Simulation summary

| Formula | Space group | System | Theory | Remark | Electron affinity χ [eV] | lab value |
|---|---|---|---|---|---|---|
| (110)-oriented chalcopyrite-type CuPN2 surface | - | film 7.7 angstroms in thickness | PBE+D4 | - | 4.22 | - |
| Bi2InSbTe6 | - | sheet | DFT-PBE | doubtful | 4.74 | - |
| rhombohedral Bi2S3 | R-3m | 2D slab, 1L nanosheet | PBE+D3 | - | 5.58 | - |
| (010)-oriented monoclinic ordered Mg0.4Hg0.4Zn0.2Te surface | Cm | film 4.5 angstroms in thickness | WC | - | 3.33 | - |
| Sb4AsTe4Br | - | 2D slab | HSE06@PBE | doubtful | 4.32 | - |
| LiI | Fm-3m | (110) surface, 8.5 Å film | DFT-PBE | - | 2.20 | LiI (Fm-3m): electron affinity = 1.4 eV |
| InGa3Se4 | - | sheet | DFT-HSE06 | doubtful | 3.65 | - |
| (100)-oriented tetragonal Ti2CO2 surface | I-4m2 | film 8.2 angstroms in thickness | DFT-PBEsol | - | 4.01 | - |
| (100)-oriented orthorhombic ordered GaP0.5As0.5 surface | Pmn2_1 | film 5.9 angstroms in thickness | HSE06@PBE | - | 4.71 | - |
| (11-20)-oriented trigonal InAl2Sb3 surface | P3m1 | film 4.4 angstroms in thickness | DFT-PBEsol | - | 3.74 | - |
| SnBiSbTe4 | R3m | sheet, 2 layers | rev-vdW-DF2 | doubtful | 4.53 | - |
| (11-20)-oriented trigonal InAl2N3 surface | P3m1 | film 8.1 angstroms in thickness | DFT-PBE | - | 4.10 | - |
| WSeTe | - | Se_Te^× center in a sheet, 36-atom supercell | DFT-PBE | doubtful | 3.35 | - |
| Ga6TeS2Se3 | - | 2D slab | PBEsol+D3 | doubtful | 3.88 | - |
| (11-20)-oriented trigonal ordered InP0.5As0.5 surface | P3m1 | film 6.4 angstroms in thickness | DFT-PBE | - | 4.16 | - |
| alpha-SnSe | - | 2D slab, 2-layer stack | rev-vdW-DF2 | - | 3.72 | SnSe (orthorhombic (GeS-type, Pnma)): electron affinity = 4.03 eV ((100) face, photoemission plus optical absorption) |